Calculations on TaRhIrAl (Pmmm) with r²SCAN yield a volume of 15 Å³ per atom.
With r²SCAN, we obtain for Sn2GeSi5 (P3m1) a volume of 24 Å³ per atom.
Calculations on Rb2P2SO5 (Imm2) with r²SCAN yield a volume of 21 Å³ per atom.
With PET-MAD-S 1.6 (machine-learned potential), we obtain for Pd₂In₂Sn (P3̄m1) a volume of 20 Å³ per atom.
With r²SCAN+D3(BJ), we obtain for SrZn₂ (Cmmm) (remark: doubtful: the cell's symmetry or starting geometry may have kept it from a lower structure) a volume of 24 Å³ per atom. Experimentally, SrZn2 (Imma) has a volume of 24.28 Å³/atom (diffraction).
Calculations on Ti₄AlC₂As (P6̄m2) with r²SCAN yield a volume of 14 Å³ per atom.
Calculations on Ba₂PbSrO₄ (P4/mmm) with HSE06 yield a volume of 19 Å³ per atom.
With GFN1-xTB (tight binding), we obtain for zinc-blende BeSe (F-43m) (+0.8% biaxial strain in the (110) plane) a volume of 17 Å³ per atom.
With r²SCAN, we obtain for MgCdZn2Te3Se (Cm) a volume of 30 Å³ per atom.
Calculations on Zr₂FeIn (P4/mmm) with PBEsol yield a volume of 19 Å³ per atom.
With PBEsol, we obtain for B₂NP (P4̄m2) (biaxial ε∥ = +2.4%, (110) plane) a volume of 9 Å³ per atom.
Calculations on Sr2NiCuP2 (P-6m2) with r²SCAN+rVV10 yield a volume of 20 Å³ per atom.
With PET-OMAD-S (machine-learned potential), we obtain for SrCaMo2O8 (I-4) a volume of 14 Å³ per atom.
With r²SCAN, we obtain for MgCuNi₂C (P4/mmm) a volume of 11 Å³ per atom.
With r²SCAN, we obtain for chalcostibite copper antimony disulphide a volume of 21 Å³ per atom. When it is measured, the volume is 20.69 Å³/atom (diffraction).
With OFR2, we obtain for SrNiGa₃ (I4mm) a volume of 19 Å³ per atom.